Formula; Symmetry; Functional; Remark; Formation enthalpy [eV per atom]; lab value
Ge3S4Si; C2; SCAN; doubtful: it includes the strain energy of another functional's geometry; -0.32; -
MgY2GeO6; R-3; SevenNet-0 (machine-learned potential); -; -2.85; -
GaLuO3; R-3c; DFT-r2SCAN; -; -2.88; -
samarium orthoferrite; Pnma; DFT-r2SCAN; -; -2.57; formation enthalpy = -1367 kJ/mol (compiled experimental thermochemistry)
As4SSc5; I4/m; DFT (LDA); doubtful: it includes the strain energy of another functional's geometry; -1.59; -
Au6CuIn2; P42/mnm; DFT-PBEsol; -; -0.12; -
Fe2Ni3; C2/m; RPA@PBEsol; doubtful: it includes the strain energy of another functional's geometry; -0.08; -
copper germanide; P63/mmc; SevenNet-0 (machine-learned potential); -; -0.01; -
Fe2PtNi5; Pbam; DFT-r2SCAN; -; -0.17; -
HfPdSi; P21/m; DFT-PBEsol; -; -1.02; -
MgO3Ru; P6322; MACE-MPA-0 (machine-learned potential); -; -1.69; -
Al8Fe3RuTi4; P-43m; DFT-PBEsol; -; -0.43; -
HfLaRh2; P4/mmm; r2SCAN+SOC; -; -0.79; -
Cl4O3SU2; R3m; MACE-MPA-0+D3(BJ) (machine-learned potential); -; -2.15; -
NiPdRh8Ti6; I4/mmm; DFT-r2SCAN; -; -0.71; -
AlGa5P4Sb2; Cm; PET-MAD-S 1.6 (machine-learned potential); -; -0.36; -